cubic Hf3PSe3 (Pm-3m)
functional: r2SCAN+rVV10
volume: 21.0 Å³ per atom

tetragonal SnGeO4 (I41md)
functional: r2SCAN+rVV10
volume: 10.6 Å³ per atom

(0001)-oriented 1T-Li2NiO2 surface
functional: r2SCAN+U
surface energy: 0.51 J/m²

(11-20)-oriented rhombohedral Pd3Se8 surface (R-3)
functional: r2SCAN
work function: 5.18 eV

monoclinic Al2V2O7 (C2/c)
functional: r2SCAN+U
density: 3.54 g/cm³
energy above competing phases: 84 meV/atom

Sc2BiO (P4/nmm)
functional: r2SCAN
density: 6.97 g/cm³
energy above competing phases: 52 meV/atom
cohesive energy: 5.30 eV/atom
states at Fermi level: 0.46 per eV per atom

orthorhombic gadolinium scandate
functional: r2SCAN, quasi-harmonic to first order
mean linear thermal expansion at 300 K by r2SCAN: 7.6 10⁻⁶/K
mean linear thermal expansion from 300 to 1000 K by r2SCAN: 8.87 10⁻⁶/K
mean Grüneisen parameter at 300 K by r2SCAN: 1.49
thermal pressure coefficient at 300 K by r2SCAN: 3.92 MPa/K
experiment: linear thermal expansion coefficient 10.2 10⁻⁶/K (orthorhombic perovskite, 298 to 1273 K, X-ray diffraction)

tetragonal Mg2VO3 (I4/mmm), temperature: 300
functional: r2SCAN+U
remark: without scattering by spins
lattice thermal conductivity in its best direction at 300 K by the Boltzmann equation in r2SCAN+U: 40.36 W/(m K)
mean lattice thermal conductivity with one isotope of each element at 300 K by the Boltzmann equation in r2SCAN+U: 36.12 W/(m K)
lattice thermal conductivity along a at 300 K by the Boltzmann equation in r2SCAN+U: 40.36 W/(m K)
lattice thermal conductivity along b at 300 K by the Boltzmann equation in r2SCAN+U: 40.36 W/(m K)
lattice thermal conductivity along c at 300 K by the Boltzmann equation in r2SCAN+U: 23.08 W/(m K)

hexagonal KGe2V3O9 (P63/mmc)
functional: r2SCAN+U
net magnetic moment: 0.00 μB per atom

In2AlP3 (I-4m2)
functional: r2SCAN
formation energy: -0.48 eV per atom

Ge4Sb2Te7 (R-3m)
functional: r2SCAN+D4
density: 6.31 g/cm³
energy above competing phases: 36 meV/atom
experiment: density 6.408 g/cm³ (trigonal, calculated from lattice parameters)

BaSiN2 (Cmce), temperature: 300, mass of: Ba, mass: 40.1
functional: Boltzmann equation in r2SCAN, with Ba's mass set to 40.1
share of the lattice thermal conductivity that is tunnelling between modes at 300 K by the Boltzmann equation in r2SCAN, with one element's mass changed: 3.81 %
share of the heat-carrying phonons' scattering that is by four-phonon collisions at 300 K by the Boltzmann equation in r2SCAN, with one element's mass changed: 5.8 %
free path beyond which half of the heat is carried at 300 K by the Boltzmann equation in r2SCAN, with one element's mass changed: 27.6 nm
lattice thermal conductivity along a at 300 K by the Boltzmann equation in r2SCAN, with one element's mass changed: 12.10 W/(m K)
lattice thermal conductivity along b at 300 K by the Boltzmann equation in r2SCAN, with one element's mass changed: 5.59 W/(m K)
lattice thermal conductivity along c at 300 K by the Boltzmann equation in r2SCAN, with one element's mass changed: 10.94 W/(m K)

rhombohedral ScInSe2 (R-3m), start: r²SCAN
functional: G0W0 from r2SCAN
least direct gap by G0W0 from r2SCAN: 1.89 eV
excess of the least direct gap over the band gap by G0W0 from r2SCAN: 0.99 eV

orthorhombic Pr3In2Sn3 (Cmcm)
functional: r2SCAN
shear modulus: 35 GPa
Young's modulus: 88 GPa

(110)-oriented tetragonal LiPN2 surface (I-42d)
functional: r2SCAN
surface energy: 2.08 J/m²

MgIn2Bi (P4/mmm), (103) surface
functional: r2SCAN+rVV10
work function: 4.08 eV